Computed values

orthorhombic SnIF [Pnma] by HSE06 => theoretical bandgap 2.49 eV
hexagonal NaLa3Se5 [P63/mcm] by r²SCAN => formation enthalpy -2.13 eV/atom
hexagonal TlBiPo2 [P63/mmc] by r2SCAN+rVV10 => total magnetic moment per atom 0.00 μB per atom
BaCl2 [P-62m] by r²SCAN => volume per atom 29.4 Å³ per atom [experimental value: BaCl2 (Fm-3m): volume = 32.95 Å³/atom (diffraction)]
tetragonal PmPd6Bi [P4/mmm] by r²SCAN (remark: 4f moments left out) => total magnetic moment per atom 0.00 μB per atom
NiO [Fm-3m] by r2SCAN+U => mass per unit volume 6.78 g/cm³ [experimental value: density = 6.81 g/cm³]
trigonal ZnBe2N2 [P-3m1] by HSE06 => volume per atom 7.6 Å³ per atom
TlAgOF2 [Pnma] by PBE => mass per unit volume 7.75 g/cm³, ΔE vs. competing phases 11 meV per atom, E_coh per atom 3.08 eV/atom, total DOS at the Fermi energy 0.16 per eV per atom
triclinic Na4CoO4 [P-1] by PBE => total magnetic moment per atom 0.00 μB per atom
cubic ScIrZn2 [Fm-3m] by r²SCAN => volume per atom 15.0 Å³ per atom
triclinic Fe3(OH)F5 [P1] by r2SCAN+U => volume per atom 11.5 Å³ per atom
monoclinic Cs2NiSe4 [C2/m] by r2SCAN+rVV10 => volume per atom 31.9 Å³ per atom